- RbKAs$_{2}$F$_{12}$ (space group P$\bar{1}$), +1.6% biaxial strain in the (001) plane: DFT (r2SCAN) atomic volume 14.7 Å³/atom
- InGaS3 (space group R32), +1.6% biaxial strain in the (0001) plane: HSE06@PBE theoretical lowest direct band-gap energy E$_{dir}$ 1.420 eV [measured: unstrained InGaS3 (P61): band gap = 2.73 eV (imaging spectroscopic ellipsometry)]
- Cd$_{2}$SnS$_{2}$Te (space group Imm2): DFT-PBEsol formation enthalpy -0.39 eV per atom
- Ba$_{3}$ZrNb$_{2}$O$_{9}$ (space group P$\bar{3}$m1): MACE-MPA-0 (machine-learned potential) incompressibility 150 GPa
- ScAs (space group P63/mmc), started as wurtzite: DFT-PBE density of states N(E) averaged over approximately E$_{F}$ ± 0.2 eV 0.071 states/eV per atom
- Cd$_{4}$S$_{3}$Te (space group P3m1): MACE-MPA-0 (machine-learned potential) atomic volume 28.7 Å³/atom
- GaAl$_{3}$As$_{4}$ (space group Cm), +4.5% shear strain between [001] and [010]: DFT-PBE theoretical lowest direct band-gap energy E$_{dir}$ 0.950 eV [measured: unstrained Ga0.25Al0.75As (alloy, F-43m): smallest direct gap = 2.42 eV (300 K, Schottky barrier photoresponse)]
- WS$_{3}$ (space group Pm$\bar{3}$m), +2.4% biaxial strain in the (111) plane, other dimensions held: DFT (r2SCAN) average distance from each atom to its closest neighbor 2.371 Å, distance from tungsten to the closest atom in its first coordination shell 2.371 Å, maximum first-shell bond length around tungsten 2.371 Å
- Ta$_{2}$VN$_{3}$ (space group P$\bar{6}$): MACE-MPA-0 (machine-learned potential) (remark: without LO-TO splitting) highest-frequency Γ mode without LO–TO splitting 479 cm-1
- PbCl$_{2}$ (space group Fm$\bar{3}$m): DFT-PBE harmonic mean of the directional hole effective masses 1.513 m_e
- In$_{5}$GaP$_{6}$ (space group P$\bar{4}$m2), +2% uniaxial strain along [001]: DFT-PBEsol lattice parameter a 4.072 Å, unit-cell edge length c 17.77 Å, crystallographic density D$_{x}$ 4.677 g/cm^3, average distance from each atom to its closest neighbor 2.507 Å, distance from gallium to the closest atom in its first coordination shell 2.411 Å, maximum first-shell bond length around gallium 2.411 Å
- alpha-cristobalite-like CO$_{2}$ (space group P4$_{1}$2$_{1}$2): DFT (r2SCAN) atomic volume 7.5 Å³/atom [measured: CO2 (Pa-3): volume = 14.82 Å³/atom (150 K, diffraction)]